Computed values

PBE run on HfZrS2Te2, two-dimensional structure finished: work function = 5.0 eV
r2SCAN run on PdAuSn2(10-10) slab (space group P-3m1), d_slab = 7.3 Å finished: work function = 4.2 eV
AM05 run on lanthanum hexaboride(110) slab (space group Pm-3m), d_slab = 8.8 Å finished: work function = 4.8 eV [lab value: work function = 2.65 eV (single crystal, (110) face, 300 K, field-emission retarding potential)]
PBE run on CaCu2ZrSn2(11-20) slab (space group R3m), d_slab = 6.7 Å finished: work function = 3.9 eV
LDA run on Ag2CuSn(010) slab (space group P2_1/m), d_slab = 6.8 Å finished: work function = 4.6 eV
HSE06 run on IrPtSi2, film with its surfaces parallel to the (100) planes, film thickness ~7 Å, plane indexed on the ordered lattice, Ni replacing the outermost Ir atoms (remark: doubtful: this k-mesh is coarse for a metal) finished: work function = 4.8 eV
PBEsol run on HfNb3Ti2C6 (space group C2/m), (100) surface, 19.9 Å film finished: work function = 4.0 eV
LDA run on CoNiSi2(010) slab (space group Pmc2_1), d_slab = 11.5 Å finished: work function = 4.1 eV
PBE run on SnCuO2, sheet finished: work function = 5.2 eV
PBEsol run on B20 manganese monosilicide(001) slab, d_slab = 4.5 Å finished: work function = 4.5 eV
PBE+D3(BJ) run on HfTaSe4 (space group C2/m), two-dimensional structure, N = 2 layers finished: work function = 4.8 eV
PBE run on AuCu(11-20) slab (space group P-6m2), d_slab = 4.3 Å finished: work function = 5.0 eV
PBE run on zinc-blende gallium bismuthide(110) slab, d_slab = 13.4 Å (remark: doubtful) finished: work function = 4.0 eV
PBEsol run on CuPt-ordered Ga2AsSb(11-20) slab, d_slab = 6.3 Å finished: work function = 4.8 eV
r²SCAN+rVV10 run on HfSnS2Se2 (space group P2/m), sheet, 2 layers finished: work function = 6.2 eV
PBEsol run on NiAl2(001) slab (space group Immm), d_slab = 8.0 Å finished: work function = 4.2 eV